{"compound": "trigonal La6Cu2SiGeSe14", "space_group": "P3, trigonal", "system": "-3.6% uniaxial strain parallel to [1-100]", "method": "DFT-r2SCAN", "strain energy [meV per atom]": 8.260, "tension-positive uniaxial stress [GPa]": -2.814}
{"compound": "tetragonal YIn2GaN4", "space_group": "P-42m, tetragonal", "method": "PET-OMat-S (machine-learned potential)", "remark": "without LO-TO splitting", "highest Γ-point phonon frequency [cm⁻¹]": 598}
{"compound": "trigonal SrFe2O6", "space_group": "P-31m, trigonal", "system": "in the unit cell of SrRu2O6", "method": "DFT-r2SCAN", "remark": "without LO-TO splitting", "highest Γ-point phonon frequency [cm⁻¹]": 640}
{"compound": "2H delafossite CuAlO2", "system": "-3% uniaxial strain parallel to [1-100]", "method": "DFT-r2SCAN", "unit cell dimension a [angstrom]": 2.785, "c [angstrom]": 11.36, "density [g/cm3]": 5.240, "average nearest-neighbor distance ⟨dNN⟩ [angstrom]": 1.868, "d_min(Al–first shell) [angstrom]": 1.868, "maximum first-shell Al–neighbour separation r_max [angstrom]": 1.903, "experimental value": "unstrained CuAlO2 (P63/mmc): a = 2.863, c = 11.314 Å; unstrained CuAlO2 (delafossite, R-3m): density 5.06 g/cm³"}
{"compound": "monoclinic SnPtS2Te2", "space_group": "P2/m, monoclinic", "method": "DFT (LDA)", "remark": "doubtful: it relaxed to a cell whose proportions differ from the given one's by over 8%", "average DOS within approximately ±0.2 eV of the Fermi level [states/eV per atom]": 0.288}
{"compound": "monoclinic Pb4Zn2S3Se3", "space_group": "C2/m, monoclinic", "system": "in the unit cell of Pb4Sn2S3Se3", "method": "DFT-HSE06", "average nearest-neighbor distance ⟨dNN⟩ [angstrom]": 2.648, "average nearest-neighbor distance at the 6-coordinate Zn site [angstrom]": 2.989}
{"compound": "monoclinic Sr2CrNbO6", "space_group": "C2/m, monoclinic", "system": "pressure: 6 GPa", "method": "DFT-HSE06", "remark": "not the ground state", "magnetic moment per atom [μB/atom]": 0.30}
{"compound": "tetragonal Ta3In", "space_group": "P4/mmm, tetragonal", "system": "+1.6% uniaxial strain parallel to [001]", "method": "DFT-PBEsol", "electrical resistivity at 300 K [uOhm cm]": 26.4}
{"compound": "Ti2AlO", "space_group": "P63/mmc", "method": "MACE-MPA-0 (machine-learned potential)", "volume per atom [Å³ per atom]": 12.9}
{"compound": "ZrRhPdAl", "space_group": "I-4m2", "method": "r²SCAN+SOC", "calculated Eg [eV]": 0.00}
{"compound": "trigonal PbSiTeO6", "space_group": "P312, trigonal", "method": "DFT (LDA)", "electron band mass [mₑ]": 0.46}
{"compound": "trigonal GaAlBP3", "space_group": "P3m1, trigonal", "system": "pressure: 8 GPa", "method": "B1WC", "calculated Eg (direct) [eV]": 2.308}
{"compound": "Pt5Al3", "space_group": "Cmmm", "method": "DFT-PBEsol", "bulk modulus B [GPa]": 227}
{"compound": "tetragonal TaTi2Mo5", "space_group": "I4/mmm, tetragonal", "method": "PET-OMAD-S (machine-learned potential)", "softest optical mode frequency at q = 0 (negative if unstable) [cm⁻¹]": 123.4}
{"compound": "rhombohedral Sc2SnSb", "space_group": "R-3m, rhombohedral", "method": "DFT-PBEsol", "average DOS within approximately ±0.2 eV of the Fermi level [states/eV per atom]": 0.396, "mean magnitude of the group velocity on the Fermi surface [10⁵ m/s]": 5.791}
{"compound": "monoclinic Na2LaBiS4", "space_group": "P2/m, monoclinic", "method": "DFT-r2SCAN", "avg. distance from S to its 6 NNs [angstrom]": 2.914}
{"compound": "hexagonal SrCo3AlGa", "space_group": "P63/mmc, hexagonal", "method": "DFT-PBEsol", "bulk modulus B [GPa]": 114}
{"compound": "GeSn5C2", "space_group": "Pmm2", "method": "DFT-r2SCAN", "average DOS within approximately ±0.2 eV of the Fermi level [states/eV per atom]": 0.223}
{"compound": "tetragonal MgGeAs2", "space_group": "I-42d, tetragonal", "method": "DFT-HSE06", "unit cell dimension a [angstrom]": 5.967, "c [angstrom]": 11.11, "density [g/cm3]": 4.144, "average nearest-neighbor distance ⟨dNN⟩ [angstrom]": 2.483, "d_min(Mg–first shell) [angstrom]": 2.620, "maximum first-shell Mg–neighbour separation r_max [angstrom]": 2.620}
{"compound": "tetragonal NbCrC2", "space_group": "P4/mmm, tetragonal", "method": "DFT-HSE06", "average DOS within approximately ±0.4 eV of the Fermi level [states/eV per atom]": 0.146, "spin polarization near the Fermi level [%]": -1.40, "ω_max(Γ) of the simulation cell [cm⁻¹]": 640.1, "largest atomic spin magnetic moment [Bohr magnetons]": 2.524, "alloy formation enthalpy from the Fm-3m parent compounds NbC and CrC [meV per atom]": -28.42}
{"compound": "Rb2KInI3Br", "space_group": "Pm", "method": "PET-OMat-S (machine-learned potential)", "ΔHf [eV/atom]": -1.41}
{"compound": "trigonal Ga3AlN3As", "space_group": "P3m1, trigonal", "method": "MACE-MPA-0 (machine-learned potential)", "softest optical mode frequency at q = 0 (negative if unstable) [cm⁻¹]": 64.17}
{"compound": "trigonal Zn6Se5S", "space_group": "P31m, trigonal", "method": "MS2", "remark": "doubtful: it includes the strain energy of another functional's geometry", "ΔHf [eV/atom]": -0.67}
{"compound": "tetragonal MnAl", "space_group": "P4/mmm, tetragonal", "system": "pressure: 5 GPa", "method": "DFT-PBEsol", "volumetric change [%]": -2.809}